First-principles data

| Compound | Space group | System | measured | Functional | Remark | Result |
|---|---|---|---|---|---|---|
| cubic Al₄Sb₃As | P4̄3m | - | - | G0W0 with the Wannier-Mott model (from r2SCAN) | with the binding by the Wannier-Mott model | energy of the lowest direct exciton by G0W0 and the Bethe-Salpeter equation 1.82 eV |
| rhombohedral In₄Ni₃Cs | R3̄m | - | - | r2SCAN+rVV10 | - | share of the equilibrium shape on its main form of face 81 %; flatness of the equilibrium shape 8.23; elongation of the equilibrium shape 1 |
| orthorhombic BaCH₄ (100) surface | Pnma | - | - | r²SCAN | - | ionization energy 5.08 eV |
| trigonal CrAl₁₅N₁₆ | P3m1 | - | - | r²SCAN | - | formation energy -1.53 eV/atom |
| orthorhombic MoLiO₂ | Pmmn | neutral Mo vacancy (V(Mo)) | - | r2SCAN+U | - | change of the net moment by a vacancy 0.00 μB |
| Ag3TaTe4 | Pm | no spin | - | r²SCAN | - | volume 26.7 Å³/atom |
| tetragonal yttrium niobate | I4₁/amd | - | YNbO4 (C2/c): band gap 4.1 eV (powder, absorption edge and luminescence excitation), optical gap 4.3 eV (luminescence excitation spectrum) | HSE | - | theoretical least direct gap 5.69 eV; theoretical band gap with spin-orbit coupling 5.66 eV |
| orthorhombic Zn₂CuCa₂SrSi₃ (312) surface | Cmcm | - | - | DFT-LDA | - | surface energy 1.08 J/m2 |